[r2SCAN] VNi3 (space group Pmmn): modulus of elasticity in shear = 90.1 GPa, Young's modulus (Y) = 240 GPa, Poisson's ratio = 0.33, density = 8.68 g/cm³, bulk modulus B = 240 GPa, universal anisotropy index (5G_V/GR + KV/KR − 6) = 0.71
[r2SCAN] YNiGe2 (space group Cmcm): modulus of elasticity in shear = 44.7 GPa, Young's modulus (Y) = 118 GPa, Poisson's ratio = 0.32, density = 6.91 g/cm³, bulk modulus B = 108 GPa, universal anisotropy index (5G_V/GR + KV/KR − 6) = 0.52
[r2SCAN] YScMg (space group Cmcm): modulus of elasticity in shear = 21.4 GPa, Young's modulus (Y) = 55.7 GPa, Poisson's ratio = 0.30, density = 3.27 g/cm³, bulk modulus B = 47.0 GPa, universal anisotropy index (5G_V/GR + KV/KR − 6) = 5.2
[r2SCAN] Li7Ge2 (space group Cmmm): modulus of elasticity in shear = 29.0 GPa, Young's modulus (Y) = 67.2 GPa, Poisson's ratio = 0.16, density = 2.38 g/cm³, bulk modulus B = 32.7 GPa, universal anisotropy index (5G_V/GR + KV/KR − 6) = 1.9; vs experimental value: density 2.25 g/cm³
[r2SCAN] V2Pd6Cu (space group Fmmm): modulus of elasticity in shear = 66.5 GPa, Young's modulus (Y) = 177 GPa, Poisson's ratio = 0.33, density = 10.4 g/cm³, bulk modulus B = 177 GPa, universal anisotropy index (5G_V/GR + KV/KR − 6) = 0.82
[r2SCAN] LaGaO3 (space group Pm-3m): modulus of elasticity in shear = 116 GPa, Young's modulus (Y) = 291 GPa, Poisson's ratio = 0.26, density = 7.31 g/cm³, bulk modulus B = 200 GPa, universal anisotropy index (5G_V/GR + KV/KR − 6) = 0.02; vs experimental value: LaGaO3 (Pnma): bulk modulus 172 GPa (isothermal equation of state from diffraction to 2.2 GPa); LaGaO3 (perovskite, Pnma): density 7.208 g/cm³ (from unit-cell volume)
[r2SCAN] MnFeGe (space group Pmmn): modulus of elasticity in shear = 61.1 GPa, Young's modulus (Y) = 156 GPa, Poisson's ratio = 0.28, density = 7.37 g/cm³, bulk modulus B = 113 GPa, universal anisotropy index (5G_V/GR + KV/KR − 6) = 0.93
[r2SCAN] RbSmP4O12 (space group C2/c): modulus of elasticity in shear = 30.1 GPa, Young's modulus (Y) = 70.3 GPa, Poisson's ratio = 0.17, density = 3.70 g/cm³, bulk modulus B = 34.1 GPa, universal anisotropy index (5G_V/GR + KV/KR − 6) = 0.56
[r2SCAN] YRhBN (space group P4/nmm): modulus of elasticity in shear = 90.6 GPa, Young's modulus (Y) = 236 GPa, Poisson's ratio = 0.30, density = 7.10 g/cm³, bulk modulus B = 199 GPa, universal anisotropy index (5G_V/GR + KV/KR − 6) = 0.34
[r2SCAN] Cu5Zn4Al (space group P4/mmm): modulus of elasticity in shear = 44.1 GPa, Young's modulus (Y) = 119 GPa, Poisson's ratio = 0.35, density = 8.04 g/cm³, bulk modulus B = 136 GPa, universal anisotropy index (5G_V/GR + KV/KR − 6) = 9.8
[r2SCAN] SrCa4S5 (space group C2/m): modulus of elasticity in shear = 40.9 GPa, Young's modulus (Y) = 99.7 GPa, Poisson's ratio = 0.22, density = 2.83 g/cm³, bulk modulus B = 59.1 GPa, universal anisotropy index (5G_V/GR + KV/KR − 6) = 0.26
[r2SCAN] Sc2Pd2Al3 (space group C2/m): modulus of elasticity in shear = 52.4 GPa, Young's modulus (Y) = 136 GPa, Poisson's ratio = 0.30, density = 5.22 g/cm³, bulk modulus B = 113 GPa, universal anisotropy index (5G_V/GR + KV/KR − 6) = 0.70